HgRb$_{2}$GeSe$_{4}$ (space group I$\bar{4}$2m), -1% biaxial strain in the (100) plane by PBEsol+D3(BJ) -> strain energy per atom 1.156 meV per atom, average in-plane normal stress (+ tensile, − compressive) -0.671 GPa
wurtzite ZnTe, +2.4% biaxial strain in the (10-10) plane by PBEsol (remark: without LO-TO splitting) -> ω$_{max}$(Γ) 177 cm-1; vs experimental value: unstrained ZnTe (F-43m): highest zone-centre phonon 176.8 cm⁻¹ (inelastic neutron scattering at room temperature)
K2PbI4 (space group C2/m) by MACE-MPA-0 (machine-learned potential) (remark: without LO-TO splitting) -> ω$_{max}$(Γ) 116 cm-1
ZrAuCuAl (space group F-43m), on the lattice of ZrNiCuAl by HSE06 (remark: doubtful) -> ⟨v$_{F}$⟩ 7.646 10⁵ m/s
ordered Nb$_{0.75}$Ta$_{0.25}$ (space group Fm$\bar{3}$m) by HSE06 -> ΔE$_{f}$ 0.00 eV atom⁻¹
HfIrCu2 (space group P4/mmm) by LDA -> DOS within ~0.2 eV of E$_{F}$ 0.756 states/eV per atom, ⟨v$_{F}$⟩ 3.463 10⁵ m/s
VNbTa$_{4}$C$_{3}$ (space group P3m1) by r2SCAN -> ΔE$_{f}$ -0.66 eV atom⁻¹
GaNaGeO$_{4}$ (space group I$\bar{4}$) by PBEsol -> orientationally averaged effective hole mass (harmonic average) 2.692 m₀, G$_{VRH}$ 22.76 GPa, Young's modulus (Voigt–Reuss–Hill average) 58.80 GPa, C$_{11}$ 89.13 GPa, C$_{12}$ 31.87 GPa